{"compound": "HfRh2Ni", "space_group": "P4/mmm", "method": "DFT (r2SCAN)", "remark": "without LO-TO splitting", "highest-frequency Γ mode without LO–TO splitting [cm^-1]": 227}
{"compound": "AlGaP2O8", "space_group": "C2", "method": "PET-OMAD-S (machine-learned potential)", "enthalpy of mixing ΔH_mix from the C2221 end members GaPO4 and AlPO4 [meV atom⁻¹]": 0.826}
{"compound": "NbMoSi4", "space_group": "C2/m", "system": "at 1.5 GPa", "method": "SevenNet-l3i5 (machine-learned potential)", "volume per atom [Å^3/atom]": 14.1}
{"compound": "GaAl2PAs2", "space_group": "I-4m2", "system": "+2% uniaxial strain along [001]", "method": "DD-r2SCANH", "calculated energy band gap [eV]": 2.10}
{"compound": "WNiB", "space_group": "Cmcm", "system": "on the lattice of TaNiB", "method": "DFT (PBEsol)", "average DOS within approximately ±0.2 eV of the Fermi level [states/eV per atom]": 0.523, "free-carrier plasma energy averaged over all directions [eV]": 4.744, "directionally averaged resistivity–mean free path product [10⁻¹⁶ Ω m²]": 10.39}
{"compound": "Ta2Al5Co", "space_group": "Cmmm", "method": "EAM (force field)", "remark": "not the ground state; doubtful: it relaxed to a cell whose proportions differ from the given one's by over 8%", "frequency of the highest optical mode at Γ in the computed cell [cm^-1]": 325.9, "enthalpy of mixing ΔH_mix from the I4/mmm end members TaAl3 and TaCo3 [meV atom⁻¹]": -16.42}
{"compound": "MgTa2Ti", "space_group": "P4/mmm", "method": "r2SCAN-L", "calculated energy band gap [eV]": 0.00}
{"compound": "Nb2O5", "space_group": "C2/m", "method": "MACE-MPA-0 (machine-learned potential)", "remark": "doubtful: it relaxed to a cell whose proportions differ from the given one's by over 8%", "volume per atom [Å^3/atom]": 19.2, "measured": "volume 14.64 Å³/atom (diffraction)"}
{"compound": "Ir2Ni", "space_group": "P-3m1", "system": "-1% uniaxial strain along [11-20]", "method": "hybrid DFT (HSE06)", "net spin moment [μB/atom]": 0.35}
{"compound": "SrRhO6I", "space_group": "P312", "method": "DFT (r2SCAN)", "lowest q = 0 optical phonon frequency ν_opt (minus sign if imaginary) [cm^-1]": 128.7, "mean electronic dielectric constant ε_∞": 4.376, "orientationally averaged refractive index in the long-wavelength limit": 2.092, "extraordinary minus ordinary refractive index": -0.496}
{"compound": "CaYIr4", "space_group": "F-43m", "method": "PET-OMAD-S (machine-learned potential)", "volume per atom [Å^3/atom]": 17.5}
{"compound": "Co2Ni3Ag", "space_group": "P4/mmm", "method": "r2SCAN+SOC", "net spin moment [μB/atom]": 0.97}
{"compound": "KLiTe", "space_group": "Pnma", "method": "r2SCAN+SOC", "calculated energy band gap [eV]": 2.97}
{"compound": "ordered RhGa0.25Al0.75", "space_group": "P4/mmm", "method": "DFT (PBEsol)", "lowest q = 0 optical phonon frequency ν_opt (minus sign if imaginary) [cm^-1]": 130.1}
{"compound": "ReMo2S3Se2Te", "space_group": "Cm", "method": "r2SCAN+D3(BJ)", "Mo–neighbour distance averaged over the 6 closest atoms [Å]": 2.508, "Re–neighbour distance averaged over the 6 closest atoms [Å]": 2.462}
{"compound": "KGaGeSe3S", "space_group": "P1", "method": "DFT (r2SCAN)", "volume per atom [Å^3/atom]": 28.9}
{"compound": "Ga7AlAs7P", "space_group": "R3m", "method": "DFT (PBEsol)", "harmonic average of the effective mass of holes over crystal directions [m0]": 0.109, "G_VRH [GPa]": 43.78, "VRH Young's modulus [GPa]": 109.0, "elastic tensor component C11 [GPa]": 137.3, "elastic tensor component C12 [GPa]": 42.33}
{"compound": "kesterite Ag2ZnSnS4", "method": "HISS", "calculated lowest direct band-gap energy E_dir [eV]": 2.300}
{"compound": "KSmSe2", "space_group": "R-3m", "method": "WC", "net spin moment [μB/atom]": 1.25}
{"compound": "Zr4C3N", "space_group": "Pm-3m", "method": "hybrid DFT (HSE06)", "average DOS within approximately ±0.2 eV of the Fermi level [states/eV per atom]": 0.150}
{"compound": "AgCuIn", "space_group": "I4mm", "system": "-3% biaxial strain in the (100) plane", "method": "PET-MAD-S 1.6 (machine-learned potential)", "remark": "without LO-TO splitting", "highest-frequency Γ mode without LO–TO splitting [cm^-1]": 170}
{"compound": "SrAl2Sb2", "space_group": "R-3m", "method": "DFT-LDA", "average DOS within approximately ±0.2 eV of the Fermi level [states/eV per atom]": 0.037}
{"compound": "Cd4S2SeTe", "space_group": "P3m1", "method": "DFT (r2SCAN)", "ρ_calc [g cm⁻³]": 5.240, "average nearest-neighbor distance [Å]": 2.606, "unit-cell parameter a [Å]": 4.320, "c-axis length [Å]": 14.12, "average of the 4 shortest interatomic distances from the Cd site [Å]": 2.651}
{"compound": "TiIrRhPb", "space_group": "I-4m2", "method": "PBEsol+SOC", "average DOS within approximately ±0.2 eV of the Fermi level [states/eV per atom]": 0.525, "average band velocity magnitude at E_F [10⁵ m/s]": 2.374}
{"compound": "Ni2SnIn", "space_group": "P4/mmm", "method": "HSE12s", "Θ_D (elastic) [K]": 284.0}
{"compound": "MnGeN2", "space_group": "P63/mmc", "system": "on the lattice of CoGeN2", "method": "DFT (PBEsol)", "lowest q = 0 optical phonon frequency ν_opt (minus sign if imaginary) [cm^-1]": 48.36}
{"compound": "HfZn2Ge", "space_group": "P4/mmm", "method": "DFT (r2SCAN)", "ρ_ph(300 K) in the ab plane [μΩ-cm]": 12.04, "c-axis electron-phonon resistivity at room temperature [μΩ-cm]": 14.88, "EPC constant λ": 0.452, "mean free path of electrons at room temperature [nm]": 9.228}
{"compound": "hexagonal YPdAl", "method": "DFT (PBEsol)", "volume per atom [Å^3/atom]": 19.4}
{"compound": "cubic Hf3N4", "space_group": "I-43d", "system": "+3% uniaxial strain along [110]", "method": "HISS", "remark": "without LO-TO splitting", "highest-frequency Γ mode without LO–TO splitting [cm^-1]": 734}
{"compound": "Sc3Hf2ZrRu6", "space_group": "Immm", "method": "DFT (r2SCAN)", "average DOS within approximately ±0.4 eV of the Fermi level [states/eV per atom]": 0.488, "frequency of the highest optical mode at Γ in the computed cell [cm^-1]": 286.4, "enthalpy of mixing ΔH_mix from the Fm-3m end members ScZrRu2 and ScHfRu2 [meV atom⁻¹]": -0.041}
{"compound": "ordered AlAs0.6Sb0.4", "space_group": "Imm2", "system": "+3% biaxial strain in the (001) plane, other dimensions held", "method": "WC", "calculated lowest direct band-gap energy E_dir [eV]": 0.832}
{"compound": "SrCaMg4Zn2Sn2", "space_group": "Amm2", "method": "DFT (r2SCAN)", "calculated energy band gap [eV]": 0.00}